First-principles data

γ′-Ni3Al [Pm-3m] / PBEsol / net magnetization: 0.17 μB per atom [experiment: saturation moment per atom 0.0563 μB (magnetization measurement)]
RbInS2 [R-3m] / r2SCAN (remark: without LO-TO splitting) / top zone-centre optical mode: 287 cm^-1
thallium bismuth sulfide [R3m] / TM / volume: 26.7 Å3/atom [experiment: TlBiS2 (R-3m): volume 26.59 Å³/atom (295 K, diffraction)]
Si3GeSn2 [P3m1], -1% equibiaxial strain in (0001) / mBEEF / average DOS within approximately ±0.4 eV of the Fermi level: 0.152 states/eV per atom
LiInGa4Se8 [P-42m] / TASK / calculated direct band gap: 2.139 eV
C8H7BrO2Ru [P-1], P = 4 GPa / HSE06+D3(BJ) / calculated direct band gap: 3.803 eV
CoCuAl2 [Cmme] / LDA (remark: doubtful: it includes the strain energy of another functional's geometry) / formation energy from the elements: -0.45 eV/atom
C10F4N4S4 [P2_1/c] / HSE06+D3(BJ) / calculated E_gap: 2.12 eV